DFT results

TiNi8Ga3 in #51 / r²SCAN / formation enthalpy -0.4 eV per atom
Mg2Ni9Ga8 in #166 / phonons alone in r2SCAN, at 300 K / r2SCAN electron mean free path at room temperature 15.4 nm
CsAg3Hg2SnAs4Se12 in #1 / r2SCAN+rVV10 / formation enthalpy -0.3 eV per atom
Lu2Sc4SiS5 in #63 / r²SCAN / formation enthalpy -1.9 eV per atom
antimonselite (antimony triselenide), temperature: 300 / r2SCAN+rVV10 / lattice thermal conductivity along the most conductive direction at room temperature (BTE, r2SCAN) 1.86 W m-1 K-1 / lattice contribution to the thermal conductivity at room temperature (directional average, single isotope per element, r2SCAN + BTE) 1.01 W m-1 K-1 / four-phonon (4ph) share of scattering among the phonons responsible for heat transport at room temperature from the Peierls–Boltzmann equation in r2SCAN 10.3 % / thermal-conductivity-weighted median phonon mean free path at room temperature from r2SCAN BTE calculations 12.5 nm / lattice contribution to the thermal conductivity along a at room temperature (Boltzmann transport, r2SCAN functional) 0.42 W m-1 K-1 / lattice contribution to the thermal conductivity along b at room temperature (Boltzmann transport, r2SCAN meta-GGA) 1.86 W m-1 K-1 [expt.: thermal conductivity 1 W/(m K) (300 K)]
MgNb2O4 in #164 / r2SCAN+rVV10 / magnetic moment per atom 0.0 μ_B/atom
BaSiI in #121 / r²SCAN / formation enthalpy -1.2 eV per atom
Rb2SnBr2F2 (201) surface in #62 / r2SCAN+rVV10 / E_surf 0.2 J/m2
NdWN3 (100) surface in #33 / r²SCAN / E_surf 1.4 J/m2
HfPtBi in #216 / r2SCAN+rVV10 / volume 23 A^3/atom
LiBaO (210) surface in #129 / r²SCAN / E_vac − E_F 2.0 eV
Cd3SiAs3 (001) surface in #13 / r2SCAN+rVV10 / E_surf 0.6 J/m2
Ba2CaSb2 in #122, spin polarization neglected / r2SCAN+rVV10 / formation enthalpy -1.2 eV per atom
LaRh3O6 in #65 / r²SCAN / formation enthalpy -1.6 eV per atom
Ge2SiTe3 in #156 / r2SCAN+rVV10 / volume 26 A^3/atom
Sr2CdBi2 in #36 / r2SCAN+rVV10 / shear modulus 18 GPa / elastic modulus (E) 46 GPa